Calculated properties

Formula & Space group & Method & Remark & Result & lab value \\
\hline
F$_{6}$SrU & P4$_{2}$/m & r2SCAN+rVV10 & - & theoretical band gap E$_{g}$ 1.11 eV & - \\
barium metasilicate & P2$_{1}$2$_{1}$2$_{1}$ & r2SCAN+rVV10 & - & magnetic moment 0.00 μB per atom & - \\
B2 indium nitride & - & r2SCAN & - & maximum atomic magnetic moment μ$_{max}$ 0.17 Bohr magnetons; volume magnetization μ$_{0M}$ 0.07 T; abs((N_↑ − N_↓)/(N_↑ + N_↓)) at E$_{F}$ 77 %; min(E$_{non}$-FM) − E$_{FM}$ 7 meV per magnetic atom & - \\
PrFeCo4 & P-6m2 & r2SCAN & 4f moments left out & maximum atomic magnetic moment μ$_{max}$ 2.91 Bohr magnetons; volume magnetization μ$_{0M}$ 1.20 T; abs((N_↑ − N_↓)/(N_↑ + N_↓)) at E$_{F}$ 54 %; min(E$_{non}$-FM) − E$_{FM}$ 73 meV per magnetic atom & - \\
BaF$_{8}$MgPb$_{2}$ & P4mm & HSE06 & - & theoretical band gap E$_{g}$ 5.48 eV & - \\
titanium diphosphide & C2/m & r2SCAN & - & crystal density 3.92 g/cm³; energy above the convex hull of competing phases 179 meV/atom; E$_{coh}$ per atom 4.52 eV atom⁻¹; electronic DOS g(E$_{F}$) 0.48 per eV per atom & TiP2 (phase not stated): density = 4.272 g/cm³ (X-ray) \\
NiNb2N2 & I4/mmm & r2SCAN & - & average volume per atom 10.9 Å^3/atom & - \\
Sc2RuAl & Fm-3m & PBE & - & average volume per atom 17.9 Å^3/atom & - \\
AgIrF8 & P4/nmm & PBE & - & crystal density 3.22 g/cm³; energy above the convex hull of competing phases 15 meV/atom; E$_{coh}$ per atom 3.29 eV atom⁻¹; electronic DOS g(E$_{F}$) 0.52 per eV per atom & - \\
ordered PdBr$_{0.5}$Cl$_{1.5}$ & P$\bar{1}$ & HSE06 & - & theoretical E$_{g}$^dir 2.27 eV & - \\
K$_{9}$Pb & P4/nmm & r2SCAN & - & magnetic moment 0.00 μB per atom & - \\
Ni3S2 & Cmcm & r2SCAN & - & crystal density 6.64 g/cm³ & Ni3S2 (heazlewoodite, R32): density = 5.82 g/cm³ (measured specific gravity, natural mineral) \\
ordered Rb$_{0.5}$K$_{1.5}$PdC$_{2}$ & Pm & r2SCAN+rVV10 & - & crystal density 3.21 g/cm³; energy above the convex hull of competing phases 7 meV/atom; E$_{coh}$ per atom 4.36 eV atom⁻¹ & - \\
SrMnHf2O6 & R3 & r2SCAN+U & - & average volume per atom 13.0 Å^3/atom & - \\
ordered Hg$_{0.8}$Cd$_{0.2}$O & Imm2 & DD-r2SCANH with spin-orbit coupling & - & minimum direct energy gap less the fundamental gap with the dielectric-dependent hybrid DD-r²SCANH 0.13 eV & - \\
lithium antimonate & R$\bar{3}$ & an optimally tuned hybrid with spin-orbit coupling & - & theoretical band gap E$_{g}$ 5.55 eV & - \\
Ba$_{3}$Gd$_{2}$Lu$_{2}$O$_{9}$ & R3 & PBE & - & crystal density 7.34 g/cm³; energy above the convex hull of competing phases 19 meV/atom; E$_{coh}$ per atom 6.22 eV atom⁻¹ & - \\
CsF$_{3}$V & Pm$\bar{3}$m & r2SCAN & - & maximum atomic magnetic moment μ$_{max}$ 2.31 Bohr magnetons; volume magnetization μ$_{0M}$ 0.00 T; min(E$_{non}$-FM) − E$_{FM}$ -34 meV per magnetic atom & - \\
CeN$_{2}$Sr & R$\bar{3}$m & r2SCAN & - & average volume per atom 17.1 Å^3/atom & volume = 17.00 Å³/atom (diffraction) \\
Mg$_{9}$Mn$_{3}$N$_{8}$ & R$\bar{3}$ & r2SCAN & - & crystal density 3.39 g/cm³; energy above the convex hull of competing phases 44 meV/atom; E$_{coh}$ per atom 3.96 eV atom⁻¹ & - \\
BiF$_{6}$Sc & Fm$\bar{3}$m & PBE & - & average volume per atom 20.1 Å^3/atom & - \\
ordered Hg$_{0.5}$Cd$_{0.5}$S & I$\bar{4}$2d & r2SCAN+rVV10 & - & B$_{0}$ 62 GPa & - \\
Sc$_{3}$Sn & Pm$\bar{3}$n & r2SCAN & - & formation energy from the elements -0.45 eV atom⁻¹ & - \\
CaIn$_{3}$Ni & Pmma & r2SCAN & - & average volume per atom 22.0 Å^3/atom & - \\